Calculated properties

1. triclinic V4BiLiO12 [P-1, no. 2], at 10 GPa: LAK volume 11.1 Å3/atom
2. trigonal WTiC [P3m1, no. 156]: DFT (PBEsol) density of electronic states g(E) within roughly 0.2 eV on either side of the Fermi level 0.345 states/eV per atom, mean Fermi velocity ⟨v_F⟩ 2.228 10⁵ m/s, isotropic shear modulus μ (Hill approximation) 125.0 GPa, E_Hill 322.7 GPa, C11 475.1 GPa, C12 171.1 GPa
3. L10 CuNi: DFT (PBEsol) volume 10.8 Å3/atom
4. delafossite CuYO2 [R-3m, no. 166], +1% uniaxial strain along [0001]: PBE0 calculated band gap 4.73 eV [observed: unstrained CuYO2 (phase not stated): optical gap = 3.5 eV]
5. In3GaTe2Se2 [P3m1]: PBE+D3(BJ) bulk modulus B_0 26 GPa
6. shandite-type Pb2Rh3S2: optB88-vdW volume 19.4 Å3/atom
7. rhombohedral lithium bismuthate [R-3, no. 148]: MACE-MPA-0 (machine-learned potential) volume 13.0 Å3/atom
8. HfMg2 [Fd-3m]: DFT (PBE) density of electronic states g(E) within roughly 0.2 eV on either side of the Fermi level 1.588 states/eV per atom
9. monoclinic InCu2ScO4 [C2/m, no. 12], +1.5% uniaxial strain along [001], other dimensions held: r2SCAN meta-GGA E_strained − E_unstrained 1.542 meV atom⁻¹, uniaxial stress (+ tensile, − compressive) 2.807 GPa
10. orthorhombic PdZrSi2 [Pmc21, no. 26]: PW91 volume 16.6 Å3/atom
11. BaMn3V4O12 [P1]: PBE+U magnetic moment per atom 0.95 μB per atom
12. tetragonal Ga2NiRu [P4/mmm, no. 123]: revPBE (remark: without LO-TO splitting) highest Γ-point phonon frequency 232 cm-1
13. Ta [Im-3m], at 10 GPa: DFT (PBE) volume 17.4 Å3/atom [observed: Ta (Im-3m) at ambient pressure: volume = 18.06 Å³/atom (diffraction)]
14. Ba2NiCrO6 [P4/mmm]: HSE06 hybrid DFT magnetic moment per atom 0.21 μB per atom
15. orthorhombic GaNiTl2F7 [Imma, no. 74]: PBE+U volume 15.7 Å3/atom
16. PtNi3GeSi3 [Pm], at 2 GPa: DFT (PBEsol) unit cell dimension a 5.249 angstrom, unit-cell edge length b 3.424 angstrom, unit-cell edge length c 5.704 angstrom, mass density 8.554 g/cm³, mean nearest-neighbor separation 2.311 angstrom, distance from nickel to the closest atom in its first coordination shell 2.286 angstrom